First-principles data

crystal  space group  system  theory  V/N [Å³/atom]  experiment
CuZnMg₅Ca  #5  -  GGA-PBEsol  21.7  -
SnPtLaSi  #63  -  r²SCAN  22.6  -
Zr4NbCN4  R3m  +1.2% biaxial strain in the (0001) plane  GGA-PBEsol  11.9  -
Al₆NP₃As₂  #6  -  GGA-PBEsol  19.1  -
FeS  P63/mmc  -  LDA  11.5  FeS (P-62c): volume = 15.10 Å³/atom (diffraction)
Cd₂Ti₆P  #189  -  GGA-PBEsol  16.9  -
Ga₄Ti₃  #71  +1% uniaxial strain along [100]  PET-OMAD-S (machine-learned potential)  15.5  -
VZr₂Si₂  #127  -  PET-OMat-S (machine-learned potential)  17.1  -
AlVZnO₄  #74  no spin  r²SCAN  9.8  -
Ga₃CdCa  #119  -  OFR2  20.3  -
Ca₇Sb₃O₂  #139  -  r²SCAN  24.2  -
Ti₂S₃Te  #156  -  LDA  19.3  -
RhCu6  R-3m  -  MACE-MPA-0 (machine-learned potential)  12.4  -
PbNb6S16  Amm2  -  GGA-PBEsol  22.0  -
Ru₂LaSi  #63  -  GGA-PBEsol  18.6  -
SmCoGe  P4/nmm  -  GGA-PBEsol  18.5  -